DFT results

defect chalcopyrite zinc thiogallate (space group No. 82)
functional: rev-vdW-DF2
cell volume per atom: 20.9 A^3/atom

romarchite (tin monoxide)
functional: r2SCAN+rVV10
cell volume per atom: 17.2 A^3/atom
expt.: volume 18.13 Å³/atom (296 K, diffraction)

CuBaSeF (space group No. 129)
functional: RPBE
cell volume per atom: 21.9 A^3/atom

PrLuSe3 (praseodymium lutetium selenide) (space group No. 63)
functional: vdW-DF3-opt2
cell volume per atom: 25.9 A^3/atom
expt.: volume 25.67 Å³/atom (193 K, diffraction)

GdAg2 (space group I4/mmm)
functional: HSEsol
cell volume per atom: 21.3 A^3/atom
expt.: volume 21.84 Å³/atom (diffraction)

A15 IrV3
functional: AM05
cell volume per atom: 13.2 A^3/atom
expt.: volume 13.70 Å³/atom (diffraction)

Ni-Zr-Al compound Ni2ZrAl (space group No. 225)
functional: PBE+D3
cell volume per atom: 13.9 A^3/atom

Cu12Sb4S13 (space group I-43m)
functional: DFT (PBE)
cell volume per atom: 19.3 A^3/atom
expt.: volume 19.00 Å³/atom (295 K, diffraction)

AuBe5-type Ni5Zr (space group No. 216)
functional: optB88-vdW
cell volume per atom: 12.5 A^3/atom

GdAgGe (gadolinium silver germanide) (space group No. 189)
functional: r2SCAN+rVV10
cell volume per atom: 20.8 A^3/atom
expt.: volume 20.92 Å³/atom (diffraction)

TlAgSe2 (thallium silver selenide) (space group No. 162)
functional: OFR2
cell volume per atom: 27.5 A^3/atom
expt.: volume 28.01 Å³/atom (diffraction)

mercurous chloride (space group No. 139)
functional: vdW-DF2
cell volume per atom: 31.2 A^3/atom
expt.: volume 27.35 Å³/atom (diffraction)

thallium lead iodide (space group No. 63)
functional: r2SCAN meta-GGA
cell volume per atom: 42.2 A^3/atom
expt.: volume 40.81 Å³/atom (diffraction)

orthorhombic iron disilicide
functional: vdW-DF2
cell volume per atom: 13.3 A^3/atom
expt.: volume 12.54 Å³/atom (diffraction)

Zn3In2S6 (zinc indium sulfide) (space group No. 156)
functional: DFT (PBEsol)
cell volume per atom: 21.1 A^3/atom
expt.: volume 22.29 Å³/atom (diffraction)

β-LiAl (space group Fd-3m)
functional: PBE+D3
cell volume per atom: 15.1 A^3/atom

Mg10Si3O18H4 (space group No. 34)
functional: r2SCAN0
cell volume per atom: 8.7 A^3/atom
expt.: volume 8.94 Å³/atom (diffraction)

Bi2O2Se (space group I4/mmm)
functional: r2SCAN0
cell volume per atom: 18.2 A^3/atom
expt.: volume 18.49 Å³/atom (diffraction)

BaSn2S5 (barium tin sulfide) (space group No. 56)
functional: DFT (PBE)
cell volume per atom: 26.7 A^3/atom
expt.: volume 25.21 Å³/atom (293 K, diffraction)

chalcopyrite magnesium silicon phosphide
functional: r2SCAN0
cell volume per atom: 20.6 A^3/atom
expt.: volume 20.65 Å³/atom (diffraction)

andradite (Fe2Ca3Si3O12)
functional: vdW-DF-cx
cell volume per atom: 11.0 A^3/atom
expt.: volume 10.96 Å³/atom (diffraction)

AlB2-type hafnium diboride
functional: DFT (PBEsol)
cell volume per atom: 9.7 A^3/atom
expt.: volume 9.90 Å³/atom (diffraction)

rubidium metaborate (space group No. 167)
functional: rev-vdW-DF2
cell volume per atom: 16.0 A^3/atom
expt.: volume 16.12 Å³/atom (293 K, diffraction)

wolframite indium tantalate
functional: r2SCAN+rVV10
cell volume per atom: 12.0 A^3/atom
expt.: volume 11.98 Å³/atom (diffraction)

terbium iron garnet (Tb3Fe5O12)
functional: AM05
cell volume per atom: 11.6 A^3/atom
expt.: volume 12.02 Å³/atom (diffraction)

cubic ruthenium diselenide
functional: optB88-vdW
cell volume per atom: 18.2 A^3/atom
expt.: volume 17.42 Å³/atom (diffraction)

hydrophilite (calcium chloride)
functional: MS2
cell volume per atom: 28.2 A^3/atom
expt.: volume 28.09 Å³/atom (diffraction)

Ag2RbSbS4 (space group No. 154)
functional: vdW-DF2
cell volume per atom: 29.7 A^3/atom
expt.: volume 26.49 Å³/atom (diffraction)

stannite CZTSe
functional: r2SCAN+D3
cell volume per atom: 22.7 A^3/atom
expt.: volume 22.93 Å³/atom (diffraction)

MgZn2-type Mn2Hf
functional: DFT (PBE)
cell volume per atom: 14.1 A^3/atom
expt.: volume 14.79 Å³/atom (diffraction)

defect chalcopyrite mercury gallium selenide (space group No. 82)
functional: rev-vdW-DF2
cell volume per atom: 26.1 A^3/atom

CsCeCdSe3 (cesium cerium cadmium selenide) (space group No. 63)
functional: vdW-DF-cx
cell volume per atom: 32.1 A^3/atom
expt.: volume 32.91 Å³/atom (153 K, diffraction)